Simulation summary

Compound; Symmetry; System; Functional; Remark; Electron affinity (EA) [eV]; observed
tin disulfide; -; S_Sn^× in a sheet, 36-atom cell; DFT-r2SCAN; -; 5.18; -
ordered PbSe0.5S0.5; -; free-standing 2D crystal; LAK; doubtful; 4.82; -
tin(IV) fluoride; I4/mmm; free-standing 2D crystal, 1 layer; DFT (LDA); -; 6.76; -
Y2Ni2SiTe; R3m; (11-20) surface plane, 8.6 Å film; DFT (LDA); -; 3.32; -
InGaAsSb; P3m1; (11-20) surface, 8.6 Å film; DFT-PBEsol; -; 3.86; -
GaAlAsBi; R3m; (11-20) surface plane, 8.4 Å film; DFT (LDA); -; 4.11; -
hexagonal yttria; P-3m1; (0001) surface plane, 5.8 Å film; DFT-r2SCAN; -; 2.11; Y2O3 (Ia-3): electron affinity = 1.84 eV
SnPtS2Se2; Pm; free-standing 2D crystal, 2 layers; DFT (LDA); doubtful: the k-points may have missed a band edge, or a crossing of bands; 4.65; -
Ba2AgSb; Fm-3m; (110) surface plane, 11.8 Å film; HSE06@PBE; -; 2.47; -
CdPTe3; R-3; free-standing 2D crystal, 2 layers; rev-vdW-DF2; -; 4.71; -
ordered InSe0.75S0.25; Pmn21; free-standing 2D crystal, 1 layer; HSE06@PBE; doubtful; 4.19; -
wurtzite zinc selenide; P63mc; (10-10) surface plane, 3.5 Å film; HSE06@PBE; -; 3.14; ZnSe (F-43m): electron affinity = 4.09 eV (approximate value)
ordered Mg0.5Zn0.5O; P4/mmm; (110) surface plane, 4.2 Å film; DFT-PBEsol; -; 3.39; -
SnSSe; P-3m1; free-standing 2D crystal, 3 layers; PBE+D3(BJ); doubtful; 5.42; -
GaN; -; (001) film, about 8 Å thick; RPBE; -; 4.03; -
B1 calcium selenide; -; (110) surface plane, 6.2 Å film; DFT-PBEsol; -; 2.83; CaSe (Fm-3m): electron affinity = 2.32 eV (temperature dependence of conductivity and thermionic emission)
alpha-TeO2; P41212; (001) surface, 9.3 Å film; DFT-PBEsol; -; 2.90; -
ordered MgTe0.25Se0.75; R3m; (11-20) surface plane, 6.5 Å film; DFT-PBE; -; 3.36; -
InGaAlP3; P3m1; (11-20) surface plane, 5.9 Å film; HSE03; -; 4.79; -
BiSbSeTe2; -; free-standing 2D crystal; DFT (LDA); -; 4.83; -
rock-salt YN; Fm-3m; (001) surface, 9.7 Å film; RPBE; -; 2.68; -
ordered WS0.5Se1.5; P2/m; free-standing 2D crystal, 1 layer; DFT-PBE; doubtful; 3.70; -
SnSiO4; P21; (100) surface, 13.9 Å film; PBE+D3(BJ); -; 5.45; -
WSSe; -; sheet; DFT-r2SCAN; doubtful; 3.46; -